Calculated properties

r2SCAN meta-GGA predicts that the (11-20) facet of ordered Ge0.75Sn0.25 [P3m1, trigonal] (4.2-Å-thick slab passivated with hydrogen) has a VBM depth below vacuum of 5.51 eV.
PBE+D3(BJ) gives the (110) facet of c-boron monophosphide (9.6 Å thick layer) a VBM depth below vacuum of 5.64 eV.
r2SCAN meta-GGA predicts that the (11-20) surface of CuPt-ordered InGaAs2 [R3m] (6.2 Å film) has a VBM depth below vacuum of 5.20 eV.
revTPSS gives the (100) facet of ferroelectric orthorhombic hafnium(IV) oxide (10.4 Å thick layer) a VBM depth below vacuum of 7.16 eV.
HSE06@PBE gives the (11-20) facet of BeZnSTe [R3m, rhombohedral] (3.9 Å thick layer) a VBM depth below vacuum of 6.56 eV.
DFT-LDA gives the (11-20) facet of Al2NP [P3m1, trigonal] (7.0 Å thick layer) a VBM depth below vacuum of 5.40 eV.
HSE06@PBE gives a free-standing 2D crystal of ordered In0.5Ga0.5Se [P63mc, hexagonal] (3L) (remark: doubtful) a VBM depth below vacuum of 5.98 eV.
DFT (PBEsol) predicts that the (010) facet of Ga2AlSb3 [Imm2, orthorhombic] (13.0 Å thick layer) has a VBM depth below vacuum of 4.65 eV.
DFT (PBEsol) gives a free-standing 2D crystal of SnSSe (remark: doubtful) a VBM depth below vacuum of 6.09 eV.
PW91 predicts that the (010) facet of ordered In0.5Ga0.25Al0.25Sb [Cm, monoclinic] (4.5 Å thick layer) has a VBM depth below vacuum of 4.80 eV.
DFT (PBE) predicts that the (100) facet of ordered Sn0.5Ge0.5O2 [Cmmm, orthorhombic] (12.9 Å thick layer) has a VBM depth below vacuum of 7.84 eV.
HSE06@PBE gives a sheet of Al2TeSe (remark: doubtful) a VBM depth below vacuum of 5.54 eV.
DFT (PBE) predicts that the (11-20) facet of ordered Mg0.5Cd0.5Se [P3m1, trigonal] (8.6 Å thick layer) has a VBM depth below vacuum of 6.07 eV.
optB88-vdW gives the (110) facet of cubic indium mononitride (5.3 Å thick layer) a VBM depth below vacuum of 5.26 eV.
HSE06@PBE gives the (101) facet of RbInTe2 [I4/mcm, tetragonal] (5.6 Å thick layer) a VBM depth below vacuum of 4.92 eV.
optB86b-vdW gives a free-standing 2D crystal of MoSeTe [P63mc, hexagonal] (2L) (remark: doubtful) a VBM depth below vacuum of 5.62 eV.
DFT-LDA predicts that a free-standing 2D crystal of plumbous oxide (PbO) [Pmn21, orthorhombic] (2L) has a VBM depth below vacuum of 4.97 eV.
optB88-vdW gives a free-standing 2D crystal of 3R-tungsten(IV) sulfide [R3m, rhombohedral] (number of layers: 1) a VBM depth below vacuum of 5.93 eV. Experiment gives WS2 (R3m) an ionisation energy of 5.74 eV (film, 1 layer).
DFT (PBEsol) gives the (0001) facet of alpha-quartz silicon(IV) oxide (9.1 Å thick layer) a VBM depth below vacuum of 8.40 eV. As measured, SiO2 (amorphous) has an ionisation energy of 9.4 eV.
DFT (PBE) predicts that a sheet of 1T-HfS2 [P-3m1] (3 layers) has a VBM depth below vacuum of 6.54 eV.
r2SCAN+D3(BJ) predicts that a free-standing 2D crystal of ordered W0.5Mo0.5Se1.5Te0.5 [C2/m, monoclinic] (number of layers: 1) (remark: doubtful) has a VBM depth below vacuum of 5.50 eV.
r2SCAN+D3(BJ) predicts that a sheet of ZrTiP2Cl2 [Pm] (1 layer) (remark: doubtful) has a VBM depth below vacuum of 6.72 eV.
DFT (PBEsol) gives the (010) facet of ordered In0.5Al0.5P0.25As0.75 [Cm, monoclinic] (10.3 Å thick layer) a VBM depth below vacuum of 5.18 eV.
HSE06@PBE gives a slab model of the (001) surface of KO4Cl (approx. thickness 7 Å, Se instead of the outermost O) a VBM depth below vacuum of 6.43 eV.